Calculated properties

compound; symmetry; system; measured; theory; result
zinc-blende ZnTe; -; -; density = 5.72 g/cm³ (zincblende, 300 K), a = 6.101 Å (powder, X-ray diffraction); PBEsol; "calculated density 5.746 g/cc; nearest-neighbor distance averaged over all atoms 2.626 Å; cell length a 6.065 Å; mean distance between the tellurium site and the 4 closest atoms 2.626 Å"
Hf2SiGeS2; P-4m2; -; -; PBEsol; "calculated density 8.759 g/cc; nearest-neighbor distance averaged over all atoms 2.598 Å; mean Si–neighbor distance (8 nearest neighbors) 2.646 Å; mean Ge–neighbor distance (8 nearest neighbors) 2.646 Å"
elpasolite K2NaInF6; -; -; -; PBEsol; "calculated density 3.472 g/cc; nearest-neighbor distance averaged over all atoms 2.280 Å; cell length a 8.579 Å; mean distance between the indium site and the 6 closest atoms 2.074 Å"
inverse perovskite Ti3InN; -; -; density = 6.15 g/cm³ (cubic, X-ray density), a = 4.19 Å (perovskite); PBEsol; "calculated density 6.326 g/cc; nearest-neighbor distance averaged over all atoms 2.247 Å; cell length a 4.151 Å; mean distance between the nitrogen site and the 6 closest atoms 2.075 Å"
Cd1 Pb3 Te4; R-3m; -; -; PBEsol; "calculated density 8.148 g/cc; nearest-neighbor distance averaged over all atoms 3.142 Å; cell length a 4.483 Å; lattice parameter c 43.72 Å; mean distance between the tellurium site and the 6 closest atoms 3.167 Å"
Al2 Ga1 P3; P3m1; -; -; PBEsol; "calculated density 2.945 g/cc; nearest-neighbor distance averaged over all atoms 2.363 Å; cell length a 3.861 Å; lattice parameter c 9.458 Å; mean distance between the phosphorus site and the 4 closest atoms 2.365 Å"
Mo3Rh; P-6m2; -; -; PBEsol; "calculated density 10.85 g/cc; nearest-neighbor distance averaged over all atoms 2.711 Å; cell length a 2.739 Å; lattice parameter c 9.202 Å; mean distance between the molybdenum site and the 12 closest atoms 2.781 Å"
hcp La; P63/mmc; -; La (hexagonal close-packed, P63/mmc): density = 6.17 g/cm³ (293 K); PBEsol; "calculated density 6.689 g/cc; nearest-neighbor distance averaged over all atoms 3.649 Å; cell length a 3.658 Å; lattice parameter c 5.950 Å; mean distance between the lanthanum site and the 12 closest atoms 3.654 Å"
Al1 Cu2 Li1; Fm-3m; -; -; PBEsol; "calculated density 5.426 g/cc; nearest-neighbor distance averaged over all atoms 2.520 Å; cell length a 5.820 Å; mean distance between the aluminum site and the 8 closest atoms 2.520 Å"
Au1 In1 Pt1 Sn1; P3m1; -; -; PBEsol; "calculated density 12.38 g/cc; nearest-neighbor distance averaged over all atoms 2.726 Å; cell length a 4.229 Å; lattice parameter c 5.419 Å; mean distance between the platinum site and the 8 closest atoms 2.735 Å"
antifluorite sodium selenide; -; -2% biaxial strain parallel to (110); unstrained Na2Se (Fm-3m): density = 2.62 g/cm³ (298 K); PBEsol; "calculated density 2.735 g/cc; nearest-neighbor distance averaged over all atoms 2.889 Å; smallest first-neighbour distance of selenium 2.889 Å; maximum distance from Se to its first-shell neighbors 2.932 Å; lattice strain Δd/d0 of the (110) planes 1.358 %"
lithium (Li); Im-3m; +0.8% biaxial strain parallel to (001); unstrained Li (Im-3m): density = 0.534 g/cm³ (specific gravity); PBEsol; "calculated density 0.571 g/cc; nearest-neighbor distance averaged over all atoms 2.971 Å; smallest first-neighbour distance of lithium 2.971 Å; maximum distance from Li to its first-shell neighbors 2.971 Å; lattice strain Δd/d0 of the (001) planes -1.921 %"
Al1 Cu1 Ti1; I4mm; -; -; PBEsol; "calculated density 5.434 g/cc; nearest-neighbor distance averaged over all atoms 2.588 Å; cell length a 2.831 Å; lattice parameter c 10.55 Å; mean distance between the titanium site and the 12 closest atoms 2.765 Å"
CuAu-ordered Ga2PAs; -; -; -; PBEsol; "calculated density 4.773 g/cc; nearest-neighbor distance averaged over all atoms 2.388 Å; cell length a 3.923 Å; lattice parameter c 5.546 Å; mean distance between the gallium site and the 4 closest atoms 2.402 Å"
Os2 Si2 Y1; I4/mmm; -; a = 4.135 Å (diffraction); PBEsol; "calculated density 10.64 g/cc; nearest-neighbor distance averaged over all atoms 2.536 Å; cell length a 4.123 Å; lattice parameter c 9.650 Å; mean distance between the osmium site and the 4 closest atoms 2.379 Å"
BaAlGe; I41md; -; -; PBEsol; "calculated density 4.847 g/cc; nearest-neighbor distance averaged over all atoms 2.833 Å; cell length a 4.611 Å; lattice parameter c 15.27 Å; mean distance between the barium site and the 12 closest atoms 3.478 Å"
Al3 As1 Sb2; I-4m2; -; -; PBEsol; "calculated density 4.102 g/cc; nearest-neighbor distance averaged over all atoms 2.577 Å; cell length a 4.241 Å; lattice parameter c 17.98 Å; mean distance between the arsenic site and the 4 closest atoms 2.513 Å"
Nb3 Sb1; Pm-3n; uniaxially strained by -2.4% along [001]; unstrained Nb3 Sb1 (β-W, Pm-3n): density = 8.83 g/cm³; PBEsol; "calculated density 9.367 g/cc; nearest-neighbor distance averaged over all atoms 2.668 Å; smallest first-neighbour distance of niobium 2.556 Å; maximum distance from Nb to its first-shell neighbors 3.215 Å; average transverse strain 0.643 %"
C1 N1 Ta1 Zr1; P4/mmm; -; -; PBEsol; "calculated density 10.83 g/cc; nearest-neighbor distance averaged over all atoms 2.233 Å; cell length a 3.199 Å; lattice parameter c 4.467 Å; mean distance between the zirconium site and the 6 closest atoms 2.252 Å"
As1 Cu2; P4/nmm; -; a = 3.788, c = 5.942 Å (diffraction); PBEsol; "calculated density 8.148 g/cc; nearest-neighbor distance averaged over all atoms 2.448 Å; cell length a 3.753 Å; lattice parameter c 5.846 Å; mean distance between the arsenic site and the 9 closest atoms 2.572 Å"
zinc-blende GaSb; F-43m; +2% uniaxial strain along [001]; unstrained GaSb (F-43m): density = 5.619 g/cm³ (single crystal, 293 K); PBEsol; "calculated density 5.534 g/cc; nearest-neighbor distance averaged over all atoms 2.653 Å; smallest first-neighbour distance of gallium 2.653 Å; maximum distance from Ga to its first-shell neighbors 2.653 Å; average transverse strain -0.575 %"
B2 RuTi; -; -; a = 3.067 Å (B2); PBEsol; "calculated density 8.749 g/cc; nearest-neighbor distance averaged over all atoms 2.638 Å; cell length a 3.046 Å; mean distance between the titanium site and the 8 closest atoms 2.638 Å"
Cd3 S4 Sn1; P4/mmm; -; -; PBEsol; "calculated density 5.872 g/cc; nearest-neighbor distance averaged over all atoms 2.688 Å; cell length a 3.890 Å; lattice parameter c 10.91 Å; mean distance between the sulfur site and the 6 closest atoms 2.744 Å"
K4HF3; Pm-3m; -; -; PBEsol; "calculated density 2.344 g/cc; nearest-neighbor distance averaged over all atoms 2.668 Å; cell length a 5.335 Å; mean F–neighbor distance (6 nearest neighbors) 2.668 Å; mean H–neighbor distance (6 nearest neighbors) 2.668 Å"